First-principles data

## Co$_2$B (dicobalt boride) (I4/mcm)
SevenNet-l3i5 (machine-learned potential) results
formation enthalpy: -0.28 eV atom⁻¹

## Y$_5$Ru$_2$ (C2/c)
GGA-PBE results
remark: doubtful: it includes the strain energy of another functional's geometry
formation enthalpy: -0.31 eV atom⁻¹
experiment: formation enthalpy -191 kJ/mol (give or take 0.032, by direct-synthesis calorimetry)